At the PBEsol level, TaAs [I4₁md, No. 109] shows a volume of 17.1 Å³/atom. At the PBEsol level, HfSiC2 [P-4m2] shows an elastic constant C44 of 19.61 GPa, a Poisson's ratio (Hill average) of 0.397, a longitudinal speed of sound in a polycrystal of 5.543 km/s, a transverse speed of sound in a polycrystal of 2.288 km/s and an elastic Debye temperature of 328.4 K. At the r2SCAN level, ordered Ta₀.₅Nb₀.₅W [P4/mmm, No. 123] shows a lowest optical phonon at the zone centre (negative if imaginary) of 143.4 cm⁻¹. According to PBE, ordered Hf₀.₅Zr₀.₅C [P4/mmm, No. 123] has a density of states within about 0.2 eV of the Fermi level of 0.141 states/eV per atom. At the LDA level, cubic SrF2 [Fm-3m] (at 3 GPa) shows a volume of 14.7 Å³/atom. Experiment gives SrF2 (Fm-3m) at ambient pressure a volume of 16.26 Å³/atom (diffraction). At the PBEsol level, HfRuPdSi2 [I-4m2] shows a lowest optical phonon at the zone centre (negative if imaginary) of 94.75 cm⁻¹, a resistivity from phonons at 300 K (in the basal plane) of 28.74 μΩ cm, a resistivity from phonons at 300 K (along c) of 15.10 μΩ cm, an electron-phonon coupling constant λ of 0.440 and an electrons' mean free path at 300 K of 6.261 nm. According to PBEsol, YGa₂ [P6/mmm, No. 191] has a bulk modulus of 81 GPa. According to PBEsol, hexagonal TiB₂ has a computed band gap of 0.00 eV. In the lab, TiB2 (P6/mmm) shows a band gap of 0 eV (a metal, no gap). According to LDA, CaGa₂ [R3̄m, No. 166] (in the unit cell of CaSi₂) has a density of states within about 0.2 eV of the Fermi level of 0.822 states/eV per atom and a mean Fermi velocity of 5.035 10⁵ m/s. According to LAK, ScCuS₂ [P3m1, No. 156] has a volume of 18.9 Å³/atom. Experimentally, ScCuS2 (P3m1) has a volume of 18.40 Å³/atom (diffraction). According to PBEsol, Zr₄CN₃ [Pm3̄m, No. 221] has an energy of formation of -1.74 eV/atom. According to MACE-MPA-0+D3(BJ) (machine-learned potential), cubic Na₂S (+2% (001) biaxial strain) has a volume of 23.2 Å³/atom. In the lab, unstrained Na2S (Fm-3m) shows a volume of 23.39 Å³/atom (diffraction). At the MACE-MPA-0 (machine-learned potential) level, InAlO₃ [R3m, No. 160] (-2.4% (0001) biaxial strain) shows a volume of 10.9 Å³/atom. At the PET-OMat-S (machine-learned potential) level, alpha-Sn [Fd-3m] (at 1 GPa) shows a volume of 35.9 Å³/atom. In the lab, Sn (Fd-3m) at ambient pressure shows a volume of 34.19 Å³/atom (diffraction). At the LDA level, TiRuIrAl [F4̄3m, No. 216] shows a volume of 13.4 Å³/atom. According to Tersoff (force field), B3 ZnO (at 4 GPa) has a volume of 11.5 Å³/atom. Experimentally, ZnO (P63mc) at ambient pressure has a volume of 11.90 Å³/atom (293 K, diffraction). At the PBEsol level, TiPtAl₂ [P3m1, No. 156] shows a density of 7.949 g/cm³, a mean distance to the nearest neighbour of 2.679 Å, a lattice constant a of 2.874 Å, a lattice constant c of 8.670 Å and a mean distance from the Pt site to its 12 nearest neighbours of 2.772 Å. At the PBEsol level, TaWMoIr [F-43m] shows an energy of formation of -0.08 eV/atom. At the PBEsol level, Pd [Fm-3m] (at 10 GPa) shows a phonon-limited resistivity at 300 K of 6.9 μΩ cm. When Pd (Fm-3m) at ambient pressure is measured, the resistivity is 10.54 μΩ cm (293 K). At the PBEsol level, LiGaSe2 [I-42d] (remark: without LO-TO splitting) shows a top optical phonon of 343 cm-1. At the PBEsol level, diamond (C) (at 4 GPa) shows a Poisson's ratio (Hill average) of 0.085, a longitudinal speed of sound in a polycrystal of 18.14 km/s, a transverse speed of sound in a polycrystal of 12.22 km/s and an elastic Debye temperature of 2240 K. Experimentally, C (cubic, Fd-3m) at ambient pressure has a transverse speed of sound of 12.304 km/s (0 K). Experimentally, C (diamond, Fd-3m) at ambient pressure has a Poisson's ratio of 0.069 (CVD diamond), a longitudinal speed of sound of 18 km/s (293 K) and a Debye temperature of 1860 K. At the PBEsol level, AlB2-type ScB₂ [P6/mmm, No. 191] shows a lowest optical phonon at the zone centre (negative if imaginary) of 426.3 cm⁻¹, a resistivity from phonons at 300 K (in the basal plane) of 7.458 μΩ cm, a resistivity from phonons at 300 K (along c) of 8.712 μΩ cm, an electron-phonon coupling constant λ of 0.303 and an electrons' mean free path at 300 K of 13.80 nm. Experiment gives it a resistivity of 55 μΩ cm (293 K, approximate, read from a figure) and a resistivity of 55 μΩ cm. At the PBEsol level, CoCuAl3 [P3m1] shows a volume of 13.8 Å³/atom. At the MACE-MPA-0+D3(BJ) (machine-learned potential) level, zinc-blende BeSe [F-43m] (at 20 GPa) (remark: without LO-TO splitting) shows a top optical phonon of 590 cm-1. Measurements on BeSe (F-43m) find a highest zone-centre phonon of 501 cm⁻¹ (film, Raman scattering).